Computed values

At the SOGGA level, a lead-on-indium substitution (site 2 of 2) in KInCl<sub>3</sub> in R-3, #148 (12.5% Pb) shows a calculated width of the largest electronic gap close to E<sub>F</sub> of 1.274 eV and a calculated occupied-unoccupied gap of 0.000 eV.
According to PBEsol, a ruthenium-on-iron substitution in FeIr<sub>3</sub> in Pm-3m, #221 (1 in 8) (remark: doubtful: the cells may be in different spin or electronic states, so their differences needn't come from the stated change) has a density of electronic states g(E) within roughly 0.4 eV on either side of the Fermi level of 1.128 states/eV per atom, a spin polarization ratio near the Fermi energy of 8.50 %, a net spin magnetic moment per cell of 10.95 μ_B and a maximum spin magnetic moment on a single atom of 2.520 μ_B.
At the r2SCAN level, a neutral hydrogen interstitial defect in LaRuGe in P4/nmm, #129 (24-atom cell, from the pure elements) shows a defect formation enthalpy ΔH<sub>f</sub> of -0.67 eV.
According to r2SCAN, a tungsten-on-molybdenum substitution in MoN<sub>2</sub> (molybdenum dinitride) in P-6m2, #187 (1 in 12) has an a-axis lattice constant of 2.906 Å, a c of 3.877 Å, an average bond length at the dopant site (6 nearest neighbors) of 2.077 Å and a change in average atomic volume of 0.063 %.
According to PET-OMat-S+D3(BJ) (machine-learned potential), HfZrSSe3 in Cm (remark: without LO-TO splitting) has an ω<sub>max</sub>(Γ) of 294 cm⁻¹.
At the HSEsol level, orthorhombic barium vanadium sulfide(010) surface (17.1 Å film) shows a calculated E<sub>gap</sub> of 0.00 eV.
According to r2SCAN, KAsH in P1, #1 (remark: doubtful) has a hole eff. mass (directional harmonic avg.) of 1.497 m_0.
At the PBEsol level, Zr<sub>4</sub>Ta<sub>2</sub>C<sub>5</sub> in C2/m, #12 (remark: without LO-TO splitting) shows an ω<sub>max</sub>(Γ) of 677 cm⁻¹.
According to TASK, a neutral arsenic-on-selenium antisite in a sheet of AsSeCl (36-atom cell) has a vacuum work function of 5.94 eV.
According to PBEsol, a sodium-on-calcium substitution (site 3 of 3) in calcium metagermanate wollastonite in P-1, #2 (1 in 6) has a net spin magnetic moment per cell of 1 μ_B and a maximum spin magnetic moment on a single atom of 0.255 μ_B.
At the r2SCAN+rVV10 level, Ti2RuB2 in P4/mbm shows a density of electronic states g(E) within roughly 0.2 eV on either side of the Fermi level of 0.188 states/eV per atom.
At the HSE06 level, CaSc<sub>4</sub>Zn<sub>5</sub>(110) surface in P4/mmm, #123 (4.7 Å film) shows a vacuum work function of 3.51 eV.
According to r2SCAN+SOC, a palladium-on-platinum substitution (site 3 of 3) in RhPt<sub>5</sub> in P4/mmm, #123 (1 in 45) has a density of electronic states g(E) within roughly 0.4 eV on either side of the Fermi level of 1.410 states/eV per atom.
According to PBEsol, a neutral platinum-on-magnesium antisite in Mg<sub>3</sub>Y<sub>3</sub>PtSi<sub>2</sub> in P-62m, #189 (27-atom cell, from the pure elements) has a defect formation enthalpy ΔH<sub>f</sub> of -0.79 eV.
According to PBEsol, InGa<sub>3</sub>N<sub>3</sub>As in Cm, #8 has a lowest zone-center optical phonon frequency (negative if imaginary) of 70.05 cm⁻¹.
According to LDA, Mg2NiCu in Fm-3m has a density of electronic states g(E) within roughly 0.2 eV on either side of the Fermi level of 0.403 states/eV per atom, a mean carrier speed at the Fermi energy of 8.148 10⁵ m/s, a G<sub>H</sub> of 43.64 GPa, an E<sub>Hill</sub> of 112.9 GPa, an elastic stiffness constant C<sub>11</sub> of 116.9 GPa and an elastic stiffness constant C<sub>12</sub> of 78.15 GPa.
At the PBEsol level, the (11-20) surface of ScInS2 in R-3m (5.5 Å film) shows a specific surface energy of 0.80 J m-2.
At the HSE06 level, Si<sub>5</sub>C<sub>7</sub> in Pm, #6 shows a calculated width of the largest electronic gap close to E<sub>F</sub> of 1.455 eV and a calculated occupied-unoccupied gap of 1.455 eV.
According to r2SCAN+SOC, Se substituting for I in Mo3S3I in R-3 (1 in 4) has a density of electronic states g(E) within roughly 0.4 eV on either side of the Fermi level of 0.587 states/eV per atom.
At the rev-vdW-DF2 level, In<sub>4</sub>GaAlSb<sub>6</sub> in C2, #5 shows a density of electronic states g(E) within roughly 0.4 eV on either side of the Fermi level of 0.409 states/eV per atom.
At the optB86b-vdW level, a tin-on-arsenic substitution (site 4 of 4) in ordered In<sub>0.875</sub>Ga<sub>0.125</sub>As in P2, #3 (1 in 16) (remark: doubtful: it includes the strain energy of another functional's geometry) shows a substitutional energy of 1.13 eV.
At the LDA level, a slab model of the (010) surface of CaMg<sub>2</sub>Cu<sub>2</sub> (about 9 Å thick (on the ordered crystal's own axes)) (remark: doubtful) shows a density of electronic states g(E) within roughly 0.2 eV on either side of the Fermi level of 0.511 states/eV per atom.
At the HSE06 level, a neutral vacant Sb site in Li2 Rb1 Sb1 Se4 in I$\bar{4}$2m, no. 121 (64 atoms per supercell) shows a calculated width of the largest electronic gap close to E<sub>F</sub> of 1.915 eV and a calculated occupied-unoccupied gap of 0.000 eV.
At the OFR2 level, a neutral In vacancy (site 2 of 2) in TiPt12In3 in P4/mmm (32-atom cell) shows a density of electronic states g(E) within roughly 0.4 eV on either side of the Fermi level of 0.701 states/eV per atom.
According to LDA, a slab model of the (110) surface of RhNiCuGa (about 8 Å thick) (remark: doubtful) has a vacuum work function of 5.21 eV.
At the r2SCAN level, an arsenic-on-tin substitution in Zr<sub>5</sub>Sn<sub>3</sub>Si in P6<sub>3</sub>/mcm, #193 (1 in 12) shows a substitutional energy of -0.87 eV.
According to r2SCAN, Sc<sub>4</sub>Pt<sub>2</sub>Ag(0001) surface in R-3m, #166 (22.2 Å film) has a calculated E<sub>gap</sub> of 0.00 eV.
According to LDA, the neutral tungsten vacancy (next to 2 S and 4 Se) in TaW<sub>3</sub>S<sub>5</sub>Se<sub>3</sub> in Pm, #6 (24-atom cell, from the pure elements) (remark: doubtful: it includes the strain energy of another functional's geometry) has a defect formation enthalpy ΔH<sub>f</sub> of 4.32 eV.
At the r2SCAN level, ordered CdS<sub>0.6</sub>Te<sub>0.4</sub> in R3m, #160 (remark: doubtful: the gap is so narrow that the bands may be inverted) shows a hole eff. mass (directional harmonic avg.) of 0.239 m_0.
According to optB86b-vdW, a two-dimensional crystal of SnCl<sub>2</sub> (stannous chloride) in C2/m, #12 (2 layers) (remark: doubtful: the cells may differ in a second way, such as a distortion that only some of them made, so their differences needn't come from the stated change) has an IP of 6.46 eV. Experimentally, SnCl2 (Pnma) has an ionisation energy of 6.6 eV (film, UPS).
At the TM level, the neutral nitrogen vacancy (site 6 of 7) in Al<sub>8</sub>N<sub>7</sub>P in Cm, #8 (32-atom cell) (remark: doubtful: the moment doesn't fit the electron count, so bands are partly filled on this k-mesh) shows a calculated occupied-unoccupied gap of 0.000 eV.
At the BLYP level, Sc4AgAl3 in Pmmm shows a density of electronic states g(E) within roughly 0.4 eV on either side of the Fermi level of 0.714 states/eV per atom.